Computed values

formula; symmetry; system; method; result; lab value
La₃ZnZrSe₇; P6₃; -; DFT-r2SCAN; volume 27 Å³ per atom; -
zirconium difluoride; P1̄; -; DFT-r2SCAN; bulk modulus 70 GPa; -
baddeleyite-type titanium dioxide; -; -; DFT-r2SCAN; calculated band gap 2.7 eV; TiO2 (phase not stated): band gap 3.0 eV (bulk)
Ta₂NbB₂; Cmmm; -; DFT-r2SCAN; "spin polarisation of the current, negative for the minority spin 0.00 %; lowest plasma frequency of any direction 3.72 eV; highest plasma frequency of any direction 5.59 eV; resistivity times mean free path 12.9 10⁻¹⁶ Ω m²; resistivity times mean free path, along the best axis 9.3 10⁻¹⁶ Ω m²; resistivity times mean free path, along the worst axis 22.5 10⁻¹⁶ Ω m²"; -
RbAsP₂O₇; P1̄; -; DFT-r2SCAN; net magnetic moment 0.0 μB per atom; -
Hf₅CN₄; I4/m; start: r²SCAN; G₀W₀@r²SCAN; "lifetime of electrons at 2 eV by G0W0 8.8 fs; inelastic mean free path of electrons at 2 eV by G0W0 7.7 nm; lifetime of holes at 2 eV by G0W0 7.4 fs; inelastic mean free path of holes at 2 eV by G0W0 6.8 nm; inelastic mean free path of electrons at 5 eV by G0W0 1.1 nm"; -
NaBa₂C₆S₂; P3̄m1; -; DFT-PBEsol; bulk modulus 72 GPa; -
Se₅S; C2; temperature: 600, bands: hse06, carriers: holes, doping: 19; strained cells' levels (r²SCAN, without spin-orbit coupling); holes' deformation potential 2.1 eV; -
YPd₂Sn; Fm3̄m; -; DFT-r2SCAN; volume 19 Å³ per atom; volume 18.81 Å³/atom (diffraction)
TlCuO; C2/c; -; r²SCAN+U; density 8.05 g/cm³; -
zinc diselenite; Pbcn; window: 120 400; r²SCAN+rVV10; "strongest Raman line between 120 and 400 cm⁻¹ 307 cm⁻¹; scattering efficiency of the strongest Raman line between 120 and 400 cm⁻¹ 286.6 10⁻⁹ per cm and steradian; scattering efficiency of all the Raman lines between 120 and 400 cm⁻¹, longitudinal ones aside 1100.2 10⁻⁹ per cm and steradian; share of the strongest Raman line between 120 and 400 cm⁻¹ in the spectrum's area 11 %; highest vibration at Γ, without the longitudinal shift 896 cm⁻¹"; -
MgCuBe4; F-43m; -; DFT-PBEsol; "shear modulus 101 GPa; Young's modulus 232 GPa"; -
Na₂PtH₄; I4/mmm; carriers: electrons; a thermal average over PBEsol's bands (fitted to HSE06's, with spin-orbit coupling); electrons' conductivity mass on HSE06's bands 0.530 mₑ; -
LaCuO₂; Pa3̄; -; r²SCAN+U; volume 15 Å³ per atom; LaCuO2 (R-3m): volume 18.10 Å³/atom (diffraction)
PbSn₂GeTe₄; Cm; -; r²SCAN+rVV10; lattice thermal conductivity in its best direction at 300 K by the Boltzmann equation in r2SCAN 1.16 W/(m K); -
MnNiAs; Pnma; -; DFT-r2SCAN; volume 14 Å³ per atom; -
GaHfN2; P3m1; -; r²SCAN+rVV10; "width of the clear window above the lowest plasmon 0.00 eV; width of the hyperbolic range of photon energy 0.62 eV; chroma C* 42; lightness L* 73; redness a* -5; yellowness b* 41"; -
Ti₂Ta; I4/mmm; -; DFT (LDA); "shear modulus 26 GPa; Young's modulus 73 GPa"; -
Sc₅NbN₆; C2/m; -; DFT-r2SCAN; volume 11 Å³ per atom; -
Cs₂ZnSnTe₄; Cc; -; r²SCAN+rVV10; "shear modulus 7 GPa; Young's modulus 18 GPa"; -
AlSi₈As; R3m; -; DFT-HSE06; "calculated least direct gap 1.22 eV; calculated band gap with spin-orbit coupling 0.49 eV"; -
TiPtSi; F4̄3m; temperature: 300; Boltzmann equation in PET-OMat, on a structure that the potential relaxed and DFT didn't; "mean lattice thermal conductivity at 300 K by the Boltzmann equation in a learned potential 25.94 W/(m K); lattice thermal conductivity in its best direction at 300 K by the Boltzmann equation in a learned potential 25.94 W/(m K); lattice thermal conductivity in its worst direction at 300 K by the Boltzmann equation in a learned potential 25.94 W/(m K); ratio of the best direction's lattice thermal conductivity to the worst's at 300 K by the Boltzmann equation in a learned potential 1.00; mean lattice thermal conductivity with one isotope of each element at 300 K by the Boltzmann equation in a learned potential 27.12 W/(m K); mean width of the phonons, as a share of their frequency, at 300 K by the Boltzmann equation in a learned potential 0.43 %"; -
ilmenite-type MgSnO3; R-3; -; DFT-HSE06; calculated band gap 4.5 eV; MgSnO3 (phase not stated): optical gap 3.38 eV (film, direct allowed, spray-deposited from 1:1 Mg:Sn solution, annealed at 500 C, Tauc plot)
CdNpO4; Cmmm; -; r²SCAN+U; "largest atomic moment 0.96 μB; magnetisation 0.00 T; lead of parallel spins over the best other order -6 meV per magnetic atom"; -